compound & symmetry & system & functional & remark & largest spin moment on one atom [μB] & measured \\
\hline
trigonal Eu₂H₃Br & P-3m1 & - & HSE06 & - & 6.706 & - \\
trigonal Ba₅V₅O₁₄ & P-3m1 & - & HSE06 & doubtful & 2.241 & - \\
cubic Rb₂ReBr₆ & Fm-3m & - & r2SCAN & not the ground state & 2.203 & - \\
triclinic CuFeCl₃Br & P1 & - & EV93 & - & 3.669 & - \\
KEuPdO3 & C2/m & (100) surface, 6.3 Å film & HSE06 & - & 6.032 & - \\
orthorhombic barium cobaltate (BaCoO₃) & Cmcm & - & r2SCAN & - & 1.997 & BaCoO3 (hexagonal, chains of face-sharing CoO6 octahedra, P63/mmc): ordered moment = 0.53 μB (for Co, neutron powder diffraction) \\
tetragonal Mg₂Cd₃S₄Te & I-4m2 & Ga replacing Cd (next to 4 S), on 1 of 15 sublattice sites & DD-r2SCANH & - & 0.061 & - \\
monoclinic VSiO₃ & C2/c & (001) surface plane, 7.4 Å slab & r2SCAN & not the ground state & 2.279 & - \\
rhombohedral Ag₂PbMnCl₆ & R-3 & (11-20) surface plane, 13.3 Å slab & BEEF-vdW & - & 4.480 & - \\
beta-uranium(V,VI) oxide & - & - & r2SCAN & - & 0.877 & - \\
triclinic K₂Cu₃Se₄O₁₂ & P-1 & - & BEEF-vdW & - & 0.629 & - \\
Rh4CoGa5 & P4/mmm & (110) surface, 6.3 Å film & r2SCAN & doubtful & 1.156 & - \\
orthorhombic FeGeOSe & Pca2₁ & isolated sheet, 2L & BEEF-vdW & not the ground state; doubtful: the cells may differ in a second way, such as a distortion that only some of them made, so their differences needn't come from the stated change & 3.461 & - \\
monoclinic nickel(II) metavanadate (NiV₂O₆) & C2/c & (001) surface plane, 5.3 Å slab & PBEsol & - & 1.453 & - \\
cubic TaVRuAl & F-43m & - & MS0 & - & 2.294 & - \\
BaZrSiO5 & C2/c & neutral H interstitial, 32-atom cell & LDA & doubtful: differences from other cells or methods may come from unequal k-meshes, smearings or other settings & 0.276 & - \\
rhombohedral KUF₆ & R-3 & - & r2SCAN & - & 0.874 & - \\
rhombohedral CaNi₄O₈ & R-3m & P replacing O (site 2 of 2), 12.5% P substitution & PBEsol+U & doubtful: the cells may differ in a second way, such as a distortion that only some of them made, so their differences needn't come from the stated change & 0.851 & - \\
orthorhombic copper(II) tantalate (CuTa₂O₆) & Imm2 & (100) surface plane, 5.7 Å slab & r2SCAN & - & 0.638 & - \\
monoclinic SrV₂MoO₈ & C2/m & - & PBEsol & - & 1.099 & - \\
3R-ScCuO₂ & - & Bi replacing Cu, on 1 of 7 sublattice sites & BEEF-vdW & doubtful: differences from other cells or methods may come from unequal k-meshes, smearings or other settings & 0.477 & - \\
rhombohedral AcCuF₆ & R-3m & (11-20) surface plane, 7.1 Å slab & PBEsol & - & 1.055 & - \\
trigonal CaMnF₆ & P312 & - & r2SCAN+rVV10 & - & 2.565 & - \\
orthorhombic Rb₂CuCl₂Br₂ & Cmce & (001) surface plane, 7.1 Å slab & r2SCAN & - & 0.516 & - \\